Calculated properties

Cs₂Ni₂Se₃O₁₂ in P2₁3, no. 198 / r2SCAN+U / V/N 14.9 Å3/atom
ordered Mg₀.₅Zn₀.₅AlSbTe in Pm, no. 6 / r2SCAN meta-GGA / V/N 30.3 Å3/atom
tetragonal lead titanium oxide in P4mm, no. 99 / HSEsol / V/N 12.7 Å3/atom [lab value: volume 12.67 Å³/atom (158 K, diffraction)]
Sb₄As₂Te₃ in P3̄m1, no. 164 / r2SCAN+rVV10 / V/N 28.8 Å3/atom
BiSbTe₃ in C2/m, no. 12 / r2SCAN+rVV10 / V/N 34.5 Å3/atom
TaB in Fm-3m, no spin / r2SCAN meta-GGA / V/N 12.0 Å3/atom [lab value: TaB (Cmcm): volume 11.21 Å³/atom (diffraction)]
ilmenite-type zinc metasilicate / r2SCAN meta-GGA / V/N 9.0 Å3/atom [lab value: ZnSiO3 (C2/c): volume 11.05 Å³/atom (diffraction)]
NiTe₂O₅ in P1̄, no. 2 / r2SCAN+U / V/N 14.1 Å3/atom [lab value: NiTe2O5 (Pnma): volume 14.20 Å³/atom (diffraction)]
Th₃As₄ in P4/nmm, no. 129 / HSE06 hybrid DFT / V/N 25.9 Å3/atom
Sn₂InNiCo₂ in Cmmm, no. 65 / r2SCAN meta-GGA / V/N 17.1 Å3/atom
ScDySe₃ in Pnma, no. 62 / r2SCANh / V/N 24.1 Å3/atom
lithium metavanadate (LiVO₃) in P2₁, no. 4 / r2SCAN meta-GGA / V/N 13.9 Å3/atom